Calculated properties

At the MACE-MPA-0 (machine-learned potential) level, orthorhombic CaCu2 (space group Imma, #74) shows an average volume per atom of 18.9 A^3/atom. At the GGA-PBEsol level, ω-niobium metal (+3% uniaxial strain along [1-100]) shows an average volume per atom of 18.0 A^3/atom. In experiments on unstrained Nb (Im-3m), the volume is 18.07 Å³/atom (diffraction). At the MACE-MPA-0 (machine-learned potential) level, tetragonal Al2NiPt (space group P4/mmm, #123) shows an average volume per atom of 13.4 A^3/atom. According to GGA-PBEsol, tetragonal AlZr2 (space group I4/mcm, #140) has an average volume per atom of 20.4 A^3/atom. According to GGA-PBEsol, orthorhombic GeNiZn (space group Pmmm, #47) has an average volume per atom of 14.7 A^3/atom. According to BEEF-vdW, orthorhombic PbW5 (space group Cmmm, #65) has an average volume per atom of 17.3 A^3/atom. According to MACE-MPA-0 (machine-learned potential), tetragonal CNbOZr (space group P4/mmm, #123) has an average volume per atom of 11.7 A^3/atom. At the PBEsol+D3(BJ) level, trigonal Al4AsP3 (space group P3m1, #156) shows an average volume per atom of 20.5 A^3/atom. According to rev-vdW-DF2, monoclinic AlGaIn3P5 (space group Cm, #8) (at 2 GPa) has an average volume per atom of 23.3 A^3/atom. At the MACE-MPA-0 (machine-learned potential) level, monoclinic AgCu2RbSeTe (space group Cm, #8) shows an average volume per atom of 31.9 A^3/atom. According to HSE12s, monoclinic AuCuI4RbTl (space group C2, #5) (+1% uniaxial strain along [100]) has an average volume per atom of 42.4 A^3/atom. According to HSE, WAlSe2S2 (space group Cmmm) has an average volume per atom of 20.5 A^3/atom. According to mBEEF, tetragonal CsKLi2Se2 (space group P4mm, #99) has an average volume per atom of 27.6 A^3/atom. At the r²SCAN level, rhombohedral CGeSi6 (space group R3m, #160) (+1.6% uniaxial strain along [1-100]) shows an average volume per atom of 18.3 A^3/atom. According to optPBE-vdW, tetragonal AgBHg2Se4 (space group I-4, #82) (-1.6% biaxial strain in the (001) plane) has an average volume per atom of 25.1 A^3/atom. According to PET-MAD-S 1.6 (machine-learned potential), orthorhombic Al3GaW8 (space group Immm, #71) has an average volume per atom of 15.5 A^3/atom. At the HSE level, trigonal Hg3S5Se3Zn5 (space group P3m1, #156) (-2.4% biaxial strain in the (0001) plane) shows an average volume per atom of 22.6 A^3/atom. According to r²SCAN, trigonal Cd3S3TeZn (space group P3m1, #156) has an average volume per atom of 26.1 A^3/atom. At the r²SCAN level, rock-salt InSe (space group Fm-3m) shows an average volume per atom of 25.2 A^3/atom. According to MS-B86bl, tetragonal AuMg5 (space group P4/mmm, #123) has an average volume per atom of 21.7 A^3/atom. At the LDA level, Cr3Si-type PtTi3 shows an average volume per atom of 15.0 A^3/atom. When PtTi3 (Pm-3n) is measured, the volume is 15.91 Å³/atom (diffraction). At the r2SCAN+rVV10 level, rhombohedral GaSb2ScTe6 (space group R3m, #160) shows an average volume per atom of 30.6 A^3/atom. At the GGA-PBEsol level, AgCuAl2S4 (space group I-42m) shows an average volume per atom of 19.3 A^3/atom. At the PET-OMat-S (machine-learned potential) level, Hf2ZrAu3Ag3Zn3 (space group Imm2) shows an average volume per atom of 17.8 A^3/atom.